Calculated properties

Sc3Ga2AlN6 [P3m1] (+3% biaxial strain in the (0001) plane, other dimensions held) was studied in DFT (PBE), where its calculated minimum vertical band gap equals 2.148 eV.

Within DFT (PBEsol), ordered In₀.₇₅Al₀.₂₅As₀.₇₅P₀.₂₅ [No. 160] is found to have a calculated minimum vertical band gap of 0.176 eV.

Experiment gives unstrained GeS0.5Se0.5 (alloy, Pnma) a smallest direct gap of 1.38 eV (polarised absorption and photoreflectance). Within HSE06@PBE, ordered GeS₀.₅Se₀.₅ [No. 11] (+3.6% biaxial (001) strain at constant perpendicular cell length) is found to have a calculated minimum vertical band gap of 1.767 eV.

GaAlNP [No. 160] (at 2.5 GPa) was studied in PBE0, where its calculated minimum vertical band gap equals 0.918 eV.

Within HSE06@PBE, a 2D sheet of Ge₄NH₄I is found to have a calculated minimum vertical band gap of 1.963 eV.

As measured, GaSe (P63/mmc) has a smallest direct gap of 1.97 eV (powder, diffuse reflectance). Within GW (G0W0 from PBEsol), β-GaSe [P63/mmc] is found to have a calculated minimum vertical band gap of 1.782 eV.

ordered Ga₀.₅Al₀.₅N [No. 156] (-2% biaxial strain parallel to (0001)) was studied in WC, where its calculated minimum vertical band gap equals 2.573 eV.

Within PBEsol0, ScYN₂ [No. 123] is found to have a calculated minimum vertical band gap of 1.631 eV.

A 2D sheet of SnPtSe₄ (isotropic in-plane strain of +2.25%) was studied in rVV10, where its calculated minimum vertical band gap equals 1.259 eV.

In experiments on Mg2Ge (Fm-3m) at ambient pressure, the smallest direct gap is 1.64 eV. cubic Mg₂Ge (at 1.5 GPa) was studied in HSE06@PBE, where its calculated minimum vertical band gap equals 1.895 eV.

AlNbO₄ [No. 119] was studied in DFT (PBEsol), where its calculated minimum vertical band gap equals 1.860 eV.

Within HSEsol, GeSiO4 [P-421m] is found to have a calculated minimum vertical band gap of 4.547 eV.

Within HSE06@PBE, GeCSe4 [Cc] (+1.12% shear strain between [100] and [010]) is found to have a calculated minimum vertical band gap of 1.997 eV.

Within HSE06@PBE, YLuSi₂O₇ [No. 5] (+1% [001] uniaxial strain) is found to have a calculated minimum vertical band gap of 6.815 eV.

Within DFT (PBE), cubic CsPbI₃ is found to have a calculated minimum vertical band gap of 1.494 eV.

In the lab, SiO2 (P42/mnm) shows an optical gap of 8.75 eV (single crystal, 290 K, optical absorption threshold). SiO2 [Ima2] was studied in HSE06@PBE, where its calculated minimum vertical band gap equals 7.665 eV.